First-principles data

Na2NbO6Ta (R3)
functional: GGA-PBEsol
electron effective mass m*: 0.61 m0

2H-SiC (P63mc), (10-10) surface, 13.3 Å film, hydrogen-capped
functional: GGA-PBEsol
electron affinity (EA): 2.47 eV

Hf2N5Ti3 (C2/m), O_N defect (site 1 of 3), 1 out of 15
functional: GGA-PBEsol
energy of substitution: -1.56 eV

1T-platinum(IV) selenide, 2D sheet, layer count 1
functional: GGA-PBEsol
VBM depth below vacuum: 5.61 eV

BiCdClO2 (P21/m)
functional: PET-MAD-S 1.6+D3(BJ) (machine-learned potential)
volume per atom: 18.5 Å3/atom
experiment: volume 18.65 Å³/atom (293 K, diffraction)

Al2SeTe (R3m), 2D sheet, 3 monolayers
functional: PBE+D3(BJ)
remark: doubtful
VBM depth below vacuum: 4.89 eV

M'-yttrium orthotantalate (P2/c), Ta_i^{0} defect, supercell of 24 atoms
functional: GGA-PBE
net μ_spin per cell: 1 μ_B
maximum local spin moment: 0.356 μ_B

Ni2GeSi (Pmc21)
functional: GGA-PBEsol
remark: without LO-TO splitting
highest phonon wavenumber at q = 0 (without LO–TO splitting): 382 cm-1